- scandium orthoaluminate (space group Cm), -2.4% uniaxial deformation along [100]: LAK calculated smallest direct gap 3.864 eV
- ordered Mg0.5Cd0.25Zn0.25O (space group Imm2): PBEsol+U (remark: doubtful: it includes the strain energy of another functional's geometry) E_rel (reference: P4mm ordering, 29% unlike pairs) -6.208 meV per atom
- wurtzite GaAs (space group P63mc), +3% biaxial strain in the (0001) plane: MS2 V/N 24 Å3/atom; vs experiment: unstrained GaAs (F-43m): volume = 22.59 Å³/atom (diffraction)
- PbGeSi4N8 (space group Pm): GFN1-xTB (tight binding) lowest ω_opt(Γ) (< 0 if imaginary) 67.17 cm⁻¹
- Hf3SnO8 (space group I-42m): GGA-PBEsol electron effective mass m* 0.67 m_0
- ordered Sb2Se0.5Te2.5 (space group P1), +1% biaxial strain in (010), no Poisson relaxation: r2SCAN+D3(BJ) strain energy 1.292 meV per atom, average of the two in-plane principal stresses (tension taken as positive) 0.662 GPa
- 2H-tungsten(IV) telluride (space group P63/mmc): rVV10 lattice parameter along the a axis 3.597 Å, cell parameter along the c axis 14.26 Å, volumetric mass density 9.126 g cm⁻³, average nearest-neighbor distance ⟨d_NN⟩ 2.768 Å, min. NN distance for W 2.768 Å; vs experiment: WTe2 (orthorhombic, Pmn21): density = 9.43 g/cm³ (298 K)
- ordered Na0.5Li0.5AsSe2 (space group Cm), -2% uniaxial deformation along [010]: PET-OMAD-S (machine-learned potential) strain energy 2.544 meV per atom, uniaxial normal stress (compression negative) -1.826 GPa
- InAlZnO4 (space group R3m): DFT-LDA electron effective mass m* 0.25 m_0
- CoNiO2 (space group P2/m), ε_biax = +2.4% in the (100) plane: r²SCAN maximum local spin moment 2.597 μ_B
- Cs4SnS4 (space group P-43m): GGA-PBEsol electron effective mass m* 0.52 m_0
- Hf3CrN4 (space group C2/m): HSE maximum local spin moment 2.110 μ_B